Computed values

TiCrCSi (R3m) was studied in PBEsol, where its mean atomic volume equals 11.6 A^3/atom.
LiCaBi intermetallic (F$\bar{4}$3m) was studied in revPBE, where its mean atomic volume equals 32.8 A^3/atom.
PbZrCSe (R3m) was studied in rev-vdW-DF2, where its mean atomic volume equals 23.3 A^3/atom.
h-BN (P63/mmc) (+3% uniaxial strain along [1-100]) was studied in r²SCAN+rVV10, where its mean atomic volume equals 9.1 A^3/atom. Experiment gives unstrained BN (P63/mmc) a volume of 9.04 Å³/atom (diffraction).